Co3Ge2SiTi3 (P-6) by MACE-MPA-0 (machine-learned potential) → volume 14 Å³ per atom
2H-LiNbS2 by PET-OMat-S (machine-learned potential) → volume 16 Å³ per atom [lab value: volume = 15.49 Å³/atom (diffraction)]
Cd3S3TeZn (R3m) by PBEsol → volume 25 Å³ per atom
Cu3Ni2 (R-3m) by PET-OMat-S (machine-learned potential) → volume 11 Å³ per atom
ordered Sn0.375Si0.125Ge0.5 (Fmm2) by AM05 → volume 27 Å³ per atom
ordered TiS1.5Te0.5 (P3m1) by PBE+D3(BJ) → volume 20 Å³ per atom
NiAg (P-6m2) by EAM (force field) → volume 15 Å³ per atom
ClFe2P (P4mm) by rev-vdW-DF2 (remark: doubtful) → volume 16 Å³ per atom
Al3BGa5N12Sc3 (P31m) by PBEsol → volume 11 Å³ per atom
Ba4Cl4FH3 (I-42m) by PBE → volume 24 Å³ per atom
GeO4Zr (I-4m2) by MACE-MPA-0+D3(BJ) (machine-learned potential) → volume 13 Å³ per atom [lab value: GeO4Zr (I41/a): volume = 10.41 Å³/atom (diffraction)]
CHfN2Zr2 (Imm2) by PET-OMAD-S (machine-learned potential) → volume 12 Å³ per atom
ordered Si0.375Ge0.625 (Cm) by MACE-MPA-0 (machine-learned potential) → volume 23 Å³ per atom
In3P2As (Cm) by GFN1-xTB (tight binding) → volume 27 Å³ per atom
CdHgSe3Zn (P3m1) by Stillinger-Weber (force field) → volume 26 Å³ per atom
Ge4Te3S (R3m) by PBE → volume 27 Å³ per atom
CuK5Sb2 (R-3m) by SevenNet-0 (machine-learned potential) → volume 36 Å³ per atom
GaLi2Rh (F-43m) by PBEsol → volume 13 Å³ per atom [lab value: volume = 13.72 Å³/atom (diffraction)]
ordered Sc0.5Al0.5N (R3m) by PET-OMat-S (machine-learned potential) → volume 13 Å³ per atom
As2Ga3P (I-4m2) by PET-OMAD-S (machine-learned potential) → volume 22 Å³ per atom
α-cristobalite SiO2 (P41212) by non-SCC DFTB (tight binding) → volume 14 Å³ per atom [lab value: volume = 14.27 Å³/atom (296 K, diffraction)]
F6TiTl2 (P-3m1) by PBEsol → volume 16 Å³ per atom
C5NNb6 (P-31m) by PBEsol → volume 11 Å³ per atom
PdSn4 (Ccce) by PET-OMAD-S (machine-learned potential) → volume 23 Å³ per atom [lab value: volume = 23.55 Å³/atom (diffraction)]
bcc Ba by PET-OMat-S (machine-learned potential) → volume 64 Å³ per atom [lab value: volume = 62.50 Å³/atom (5 K, diffraction)]
MgCd3O4 (Amm2) by PET-MAD-S 1.6 (machine-learned potential) → volume 16 Å³ per atom
NaCl-type SrTe by PET-OMAD-S (machine-learned potential) → volume 36 Å³ per atom
O3SrTi (R3m) by SevenNet-l3i5 (machine-learned potential) → volume 12 Å³ per atom [lab value: O3SrTi (Pm-3m): volume = 11.85 Å³/atom (diffraction)]
CoLaO3 (R-3c) by PBEsol → volume 11 Å³ per atom [lab value: CoLaO3 (Pm-3m): volume = 11.15 Å³/atom (diffraction)]
CHfNNb (P-6m2) by MACE-MPA-0 (machine-learned potential) → volume 14 Å³ per atom
AlC2Zr (P4/mmm) by MACE-MPA-0 (machine-learned potential) → volume 12 Å³ per atom
Mn3W (Fm-3m) by PBEsol → volume 12 Å³ per atom